First-principles data

GGA-PBEsol gives YScAl2N4 (P2/m) a V/N of 10.5 Å^3/atom.
PET-MAD-S 1.6+D3(BJ) (machine-learned potential) predicts that InB7N8 (Imm2) has a V/N of 10.4 Å^3/atom.
vdW-DF2 gives Ti2HfCN2 (P3m1) a V/N of 11.3 Å^3/atom.
PET-MAD-S 1.6 (machine-learned potential) predicts that NbSn2 (Fddd) (uniaxial [010] strain of -0.5%) has a V/N of 22.4 Å^3/atom. As measured, unstrained NbSn2 (Fddd) has a volume of 22.19 Å³/atom (diffraction).
r2SCAN meta-GGA predicts that WMo3N2 (C2/m) (+2% biaxial strain in the (010) plane) has a V/N of 12.5 Å^3/atom.
MACE-MPA-0 (machine-learned potential) predicts that GeSnO3 (Amm2) has a V/N of 13.9 Å^3/atom.
r²SCAN+rVV10 predicts that GaP (gallium(III) phosphide) (P63/mmc) has a V/N of 24.4 Å^3/atom. Experiment gives GaP (F-43m) a volume of 20.24 Å³/atom (diffraction).
DFT-LDA gives Ni2SiAs (Pmn21) a V/N of 12.4 Å^3/atom.
GGA-PBEsol predicts that Li6CS (P-6m2) (remark: doubtful) has a V/N of 12.2 Å^3/atom.
rev-vdW-DF2 gives Sn2Si4C5Ge (P3m1) a V/N of 14.0 Å^3/atom.
PET-OMat-S (machine-learned potential) predicts that TiTaNiAl9 (Fmm2) has a V/N of 15.5 Å^3/atom.
non-SCC DFTB (tight binding) gives SiO2 (silicon dioxide) (Cc) (2 GPa) a V/N of 13.0 Å^3/atom. Measurements on SiO2 (Cc) at ambient pressure find a volume of 14.65 Å³/atom (diffraction).
PET-MAD-S 1.6 (machine-learned potential) predicts that Ni2AsBi (P-6m2) (+0.75% biaxial strain in the (0001) plane) has a V/N of 16.8 Å^3/atom.
PET-OMat-S (machine-learned potential) gives InGa3Al2N6 (Cm) (+1.5% equibiaxial strain in (010)) a V/N of 12.3 Å^3/atom.
optB88-vdW gives LuGaN2 (R-3m) a V/N of 11.7 Å^3/atom.
optB88-vdW gives WReSe4 (P21/m) (2 GPa) a V/N of 20.8 Å^3/atom.
GGA-PBEsol predicts that MnNi2Zn (Pmmm) has a V/N of 11.7 Å^3/atom.
DFT-LDA gives Ga5PSb4 (P4/mmm) a V/N of 20.5 Å^3/atom.
PET-OMat-S (machine-learned potential) predicts that ordered Hf0.5Zr0.5 (P-6m2) has a V/N of 22.9 Å^3/atom.
PET-OMat-S (machine-learned potential) gives CsTiBr3 (P63/mmc) (+2% equibiaxial strain in (0001)) a V/N of 34.4 Å^3/atom. In the lab, unstrained CsTiBr3 (P63/mmc) shows a volume of 32.27 Å³/atom (diffraction).
r2SCAN meta-GGA predicts that Zr5C3Si2 (C2/m) (3 GPa) has a V/N of 15.4 Å^3/atom.
DFT-LDA gives PbZnSe2 (P-6m2) (1.5 GPa) a V/N of 27.5 Å^3/atom.
GGA-PBE predicts that bcc iron has a V/N of 11.3 Å^3/atom. Experiment gives it a volume of 11.64 Å³/atom (10 K, diffraction).
DFT-LDA predicts that B1 indium(III) nitride has a V/N of 12.4 Å^3/atom. In experiments on InN (P63mc), the volume is 15.39 Å³/atom (diffraction).
PET-OMAD-S (machine-learned potential) gives InAlO3 (P63/mmc) (-0.75% equibiaxial strain in (0001)) a V/N of 10.8 Å^3/atom.
GGA-PBEsol predicts that CsK3Se6 (Cm) has a V/N of 31.0 Å^3/atom.
GGA-PBE predicts that ZrTiGe2Si2 (F222) has a V/N of 16.4 Å^3/atom.
GGA-PBEsol predicts that Sc2YAlAs4 (Pmmm) (at 5 GPa) has a V/N of 19.5 Å^3/atom.
r2SCAN meta-GGA predicts that ordered Sn0.5Ge2.5N4 (R-3m) has a V/N of 10.5 Å^3/atom.
MACE-MPA-0 (machine-learned potential) gives IrNi2Cu (I4/mmm) a V/N of 12.2 Å^3/atom.
r2SCAN meta-GGA gives HfNb2VC4 (R3m) a V/N of 11.0 Å^3/atom.
PET-OMAD-S+D3(BJ) (machine-learned potential) gives PbGeP2 (P3m1) a V/N of 25.2 Å^3/atom.